Crystal & Space group & System & expt. & Method & Remark & Result \\
\hline
Ba2TiRuO6 & Fm-3m & - & - & PBEsol & - & DOS near E$_F$ (about ±0.4 eV) 0.312 states/eV per atom; spin polarization around the Fermi energy -44.38 %; highest spin moment of any atom 1.024 μB \\
InGaS$_2$ (indium gallium sulfide) & P3m1 & two-dimensional (2D) nanosheet, 3 layers & - & HSE06@PBE & doubtful & ionization energy 6.2 eV \\
fluorite-type TiH$_2$(111) & - & 12.8 Å film & - & PBE & - & work function Φ 4.1 eV \\
MoAs (molybdenum arsenide) & I4$_1$md & point defect P$_{As}$, under +0.5% of biaxial strain in the (001) plane, 5.56% P & - & PBEsol & - & DOS near E$_F$ (about ±0.4 eV) 0.653 states/eV per atom \\
AlB$_3$N$_2$P$_2$ & P2$_1$/m & - & - & revPBE+D3 & doubtful: it includes the strain energy of another functional's geometry & formation energy -0.2 eV per atom \\
orthorhombic ZnGeN2 & Pna21 & (100) surface, 11.0 Å film & - & PBE+D3(BJ) & - & ionization energy 5.5 eV \\
L12 TaIr3 & Pm-3m & - & a = 3.886 Å (diffraction) & r2SCAN & - & unit-cell parameter a 3.905 Å \\
HfNbN$_2$ (hafnium niobium nitride) & P-3m1 & - & - & PBEsol & - & DOS near E$_F$ (about ±0.4 eV) 0.266 states/eV per atom \\
AlSb (aluminum antimonide) & - & (110) slab, 15.2 Å film & - & MACE-MPA-0+D3(BJ) (machine-learned potential) & - & specific surface energy 0.7 J/m^2 \\
Be3MgO4 & I-42m & Ga substituting for Mg, 1 in 8 & - & HSE06 & - & computed width of the largest electronic gap close to E$_F$ 5.622 eV; computed occupied-unoccupied gap 1.071 eV; total magnetization of the cell 1 μB; highest spin moment of any atom 0.137 μB \\
MoWS$_4$ (molybdenum tungsten sulfide) & P-6m2 & neutral point defect V$_{Mo}$, 24-atom cell & - & PBE & doubtful: the moment doesn't fit the electron count, so bands are partly filled on this k-mesh & total magnetization of the cell 1.813 μB; highest spin moment of any atom 0.226 μB \\
Ge$_3$Si$_7$ & Cm & point defect Al$_{Ge}$ (site 1 of 3), 1 in 9 & - & LDA & doubtful: it includes the strain energy of another functional's geometry & substitutional energy 0.8 eV \\